DFT results

compound  symmetry  case  method  result  measured
ordered Ge$_{0.5}$Si$_{0.5}$C  R3m  biaxially strained by -3.6% in the (11$\bar{2}$0) plane  GFN1-xTB (tight binding)  volume per atom 11.6 A^3/atom  -
Ruddlesden-Popper strontium orthotitanate  -  biaxially strained by -2% in the (001) plane  PET-MAD-S 1.6 (machine-learned potential)  average κ$_{L}$ at 300 K 7.338 W m-1 K-1; lattice thermal conductivity perpendicular to the c axis at 300 K 8.422 W m-1 K-1; lattice contribution to the c-axis thermal conductivity at 300 K 5.168 W m-1 K-1; average lattice thermal conductivity of the isotopically pure crystal at 300 K 7.371 W m-1 K-1  Sr2TiO4 (I4/mmm): thermal conductivity 2.9 W/(m K) (film, 200 nm, along c, 295 K, time-domain thermoreflectance)
Cu$_{2}$TaTi  Pmmm  -  PET-OMat-S (machine-learned potential)  volume per atom 14.7 A^3/atom  -
AlPt$_{2}$Ta  P4/mmm  -  PBEsol  density of states within about 0.2 eV of the Fermi energy 0.648 states/eV per atom; Fermi-surface average of v$_{F}$ 4.577 10⁵ m/s; arithmetic mean of the Voigt and Reuss shear moduli 67.72 GPa; isotropic Young's modulus in the Voigt–Reuss–Hill (VRH) scheme 185.2 GPa; elastic constant C$_{11}$ 281.6 GPa; elastic constant C$_{12}$ 191.5 GPa  -